Simulation summary

## ReV (space group P2_1/m, no. 11), applied [010]–[100] shear of +3%
PBEsol results
D(E) averaged from about 0.2 eV below to about 0.2 eV above EF: 0.596 states/eV per atom
⟨vF⟩: 5.271 10⁵ m/s
ΔE vs. the undeformed cell: 5.706 meV/atom
shear stress τ: 4.504 GPa

## Cu7Ag (space group Fm-3m, no. 225)
optB86b-vdW results
D(E) averaged from about 0.2 eV below to about 0.2 eV above EF: 0.317 states/eV per atom

## Mg4KAs3 (space group R-3m, no. 166)
r2SCAN results
calculated band gap Eg: 1.34 eV

## AuLa3N3 (space group P4/mmm, no. 123)
r2SCAN results
elastic tensor component C33: 286.1 GPa
elastic tensor component C44: 56.49 GPa
ν_VRH: 0.279
longitudinal sound velocity vl (polycrystalline): 5.030 km s⁻¹
transverse sound velocity vt of the polycrystalline aggregate: 2.787 km s⁻¹
Debye temperature derived from elastic moduli: 349.7 K

## Rb2Si3Te5 (space group C2/m, no. 12)
PBEsol results
G_VRH: 6.97 GPa
Hill Young's modulus EH: 18.70 GPa
ν_VRH: 0.342
longitudinal sound velocity vl (polycrystalline): 2.571 km s⁻¹
transverse sound velocity vt of the polycrystalline aggregate: 1.260 km s⁻¹
Debye temperature derived from elastic moduli: 130.3 K

## Ni4Au (space group Immm, no. 71)
r2SCAN results
ρ: 11.91 g/cc
average nearest-neighbor distance ⟨dNN⟩: 2.439 Å
lattice parameter a: 2.634 Å
cell length b: 3.435 Å
lattice constant c: 13.30 Å
Au-site bond length averaged over the 12 nearest neighbours: 2.663 Å

## hexagonal LiO (space group P63/mmc), started as P63/mmc
PBEsol+D3(BJ) results
calculated direct band gap: 2.086 eV
expt.: optical gap 3.0 eV (powder, 295 K, UV/Vis diffuse reflectance)

## AlY4S3 (space group I4/mmm, no. 139)
r2SCAN results
enthalpy of formation: -1.82 eV atom⁻¹

## HfNb2P (space group Cmcm)
PET-OMat-S (machine-learned potential) results
average volume per atom: 17.6 A^3/atom

## Pt5Rh2 (space group C2/m, no. 12), uniaxial [100] strain of +2%, laterally clamped
r2SCAN results
average nearest-neighbor distance ⟨dNN⟩: 2.742 Å
d_min(Pt–first shell): 2.732 Å
longest Pt–neighbour distance in the first coordination sphere: 2.843 Å

## wurtzite indium(III) arsenide, (10-10) biaxial strain, ε = +0.8%
r2SCAN results
average volume per atom: 28.8 A^3/atom
expt.: unstrained InAs (F-43m): volume 27.79 Å³/atom (diffraction)

## Ti3NO2 (space group P-3m1, no. 164)
r²SCAN+rVV10 results
enthalpy of formation: -2.47 eV atom⁻¹

## Pt9CrSc2 (space group P4/mmm, no. 123)
PBEsol+DMFT results
maximum long-time d-shell magnetic moment in the paramagnetic phase: 3.793 μB
largest instantaneous d-electron local moment: 3.982 μB

## UNaO4 (space group R-3m, no. 166), (0001) biaxial strain, ε = +3.6%
r2SCAN results
lattice parameter a: 4.122 Å
lattice constant c: 16.87 Å
ρ: 6.522 g/cc
average nearest-neighbor distance ⟨dNN⟩: 2.140 Å
d_min(O–first shell): 1.834 Å
longest O–neighbour distance in the first coordination sphere: 2.387 Å
expt.: unstrained UNaO4 (R-3m): a = 3.954, c = 17.66 Å (diffraction)

## nickel(II) molybdate (space group Cmcm, no. 63), +−+− spin arrangement
Hartree-Fock results
net spin moment: 0.00 Bohr magnetons per atom

## InCo3AuNi (space group P-6m2, no. 187)
HSE06 results
D(E) averaged from about 0.2 eV below to about 0.2 eV above EF: 0.300 states/eV per atom
spin polarization near the Fermi level: -21.98 %
largest single-site spin moment (m_max): 2.084 μB

## VZr3C2P2 (space group P-3m1, no. 164)
PBEsol results
average volume per atom: 14.1 A^3/atom

## CaBi2S4 (space group R-3m)
LDA results
average volume per atom: 23.8 A^3/atom

## high-pressure uranyl oxide
SevenNet-0 (machine-learned potential) results
average volume per atom: 13.8 A^3/atom
expt.: UO3 (Pm-3m): volume 18.06 Å³/atom (diffraction)

## C16H22O8 (space group P-1, no. 2), under an applied pressure of 2 GPa
HSE06+D3(BJ) results
remark: doubtful: the cell isn't fully relaxed
average volume per atom: 8.2 A^3/atom
expt.: C16H22O8 (P-1) at ambient pressure: volume 9.77 Å³/atom (293 K, diffraction)

## Pd2Co5 (space group Immm, no. 71), in the ferromagnetic phase
PBEsol results
enthalpy of formation: 0.05 eV atom⁻¹

## TlInF6 (space group R-3, no. 148)
RPA@r²SCAN results
remark: doubtful: it includes the strain energy of another functional's geometry
enthalpy of formation: -2.25 eV atom⁻¹

## CoIn4 (space group Im-3m)
r2SCAN results
lattice parameter a: 6.126 Å
ρ: 7.485 g/cc
average nearest-neighbor distance ⟨dNN⟩: 2.653 Å

## Ca2Cs2H2Cl3F (space group Cmcm, no. 63)
r²SCAN+SOC results
effective mass of electrons: 0.60 m_e

## Cu4CdHgSn2Te8 (space group Amm2)
r2SCAN results
average volume per atom: 30.3 A^3/atom

## GaPt5As (space group P4/mmm, no. 123)
LDA results
calculated band gap Eg: 0.00 eV

## Sn2LaCsO6 (space group P4/mmm, no. 123), ε_[001] = -0.5%, uniaxial
SevenNet-0 (machine-learned potential) results
average volume per atom: 14.3 A^3/atom

## Fe5ZrMn4 (space group P4/mmm, no. 123), under an applied pressure of 6 GPa
PBEsol+SOC results
D(E) averaged from about 0.2 eV below to about 0.2 eV above EF: 1.457 states/eV per atom
largest single-site spin moment (m_max): 1.880 μB
maximum magnitude of the site-projected orbital moment: 0.046 μB

## Zn4SeTe3 (space group Cmmm, no. 65)
r2SCAN results
average volume per atom: 22.4 A^3/atom

## In4Co6NiAu (space group P3m1, no. 156)
MACE-MPA-0 (machine-learned potential) results
elastic tensor component C44: 25.48 GPa
ν_VRH: 0.402
longitudinal sound velocity vl (polycrystalline): 3.993 km s⁻¹
transverse sound velocity vt of the polycrystalline aggregate: 1.619 km s⁻¹
Debye temperature derived from elastic moduli: 222.7 K

## FeZr2Hf4As2 (space group Amm2, no. 38)
HSE06 results
calculated band gap Eg: 0.00 eV

## FeY2C2 (space group C2/m, no. 12), (001) biaxial strain, ε = -3%
r2SCAN results
net spin moment: 0.22 Bohr magnetons per atom